DFT results

Formula & Symmetry & System & Functional & Result & experiment \\
\hline
FeAsO4 & P3_121, no. 152 & - & DFT (PBE) & volume 16.0 Å³ per atom & FeAsO4 (P21/c): volume = 12.36 Å³/atom (diffraction) \\
Mn2PrNaSe4 & Imma, no. 74 & - & DFT (r2SCAN) & ρ 5.21 g/cc; formation energy ΔEcp relative to the most competing phases 77 meV/atom & - \\
ZrScGe3 & Pmmn, no. 59 & - & DFT (r2SCAN) & enthalpy of formation -0.72 eV atom⁻¹ & - \\
hexagonal Pd2As & - & - & DFT (r2SCAN) & bulk modulus B 153 GPa & - \\
NiK2F6 & Fm-3m, no. 225 & - & r²SCAN+U & computed Eg^dir 2.94 eV & - \\
Fe4Ag2Se2S5 & C2, no. 5 & transition: Néel & r²SCAN fit to orders, mean field & mean-field T_N from exchange constants fitted to magnetic orderings 1726 K & - \\
FeCaAs2 & P2_1/m, no. 11 & - & DFT (r2SCAN) & ρ 5.06 g/cc; formation energy ΔEcp relative to the most competing phases -30 meV/atom; cohesive energy of the solid 3.86 eV atom⁻¹ & - \\
AgK3Cs2As2 & P6_3/mmc, no. 194 & - & r²SCAN+rVV10 & volume 37.5 Å³ per atom & - \\
Mo4VGeB2 & I4/mcm, no. 140 & no spin & DFT (r2SCAN) & ρ 8.79 g/cc; cohesive energy of the solid 5.89 eV atom⁻¹; electronic DOS g(EF) 0.55 per eV per atom & - \\
CdCO3 & R32, no. 155 & - & an optimally tuned hybrid with spin-orbit coupling & computed band gap 6.07 eV & - \\
GeH2Br2 & P2_1, no. 4 & - & r²SCAN+D4 & computed Eg^dir 4.30 eV & - \\
PdAgCsBr6 & F-43m, no. 216 & - & r²SCAN+rVV10 & ρ 4.78 g/cc; formation energy ΔEcp relative to the most competing phases 103 meV/atom; cohesive energy of the solid 2.60 eV atom⁻¹; electronic DOS g(EF) 0.35 per eV per atom & - \\
MnNaRbI4 & I-4, no. 82 & - & r²SCAN+U & volume 44.1 Å³ per atom & - \\
cubic CrN & - & - & DFT (r2SCAN) & enthalpy of formation -0.86 eV atom⁻¹ & formation enthalpy = -28.3 kcal/mol (298 K) \\
AgAlS2 & P3m1 & - & DFT (r2SCAN) & G 34 GPa; E 89 GPa & - \\
BiBeCl5 & Pnma & - & r²SCAN+rVV10 & magnetization M 0.00 μ_B/atom & - \\
Li2CuMn3O8 & C2/m & - & r²SCAN+U & magnetization M 0.57 μ_B/atom & - \\
PbPt5Ce & R-3, no. 148 & - & DFT (r2SCAN) & magnetization M 0.00 μ_B/atom & - \\
double perovskite OsBa2NaO6 & - & - & DFT (r2SCAN) & ρ 6.84 g/cc; formation energy ΔEcp relative to the most competing phases -100 meV/atom; cohesive energy of the solid 5.24 eV atom⁻¹; electronic DOS g(EF) 0.38 per eV per atom & - \\
AuSiP & R3m, no. 160 & - & DFT (r2SCAN) & width of the central 80% of the occupied Au d states 2.84 eV & - \\
Cs2PbF6 & Fm-3m & - & hybrid DFT (HSE06) & computed Eg^dir 5.81 eV & - \\
Ti2O3 & I2_13, no. 199 & - & r²SCAN+U+rVV10 & largest atom-resolved magnetic moment 0.74 Bohr magnetons; μ0M 0.43 T; FM stabilisation energy against the most favourable competing order 6.5 meV per magnetic atom & - \\
defect chalcopyrite Ga2CdSe4 & - & - & r²SCAN+rVV10 & volume 25.5 Å³ per atom & volume = 25.28 Å³/atom (diffraction) \\
CoRb2I4 & P2_1/m, no. 11 & - & DFT (r2SCAN) & volume 44.2 Å³ per atom & volume = 43.51 Å³/atom (diffraction) \\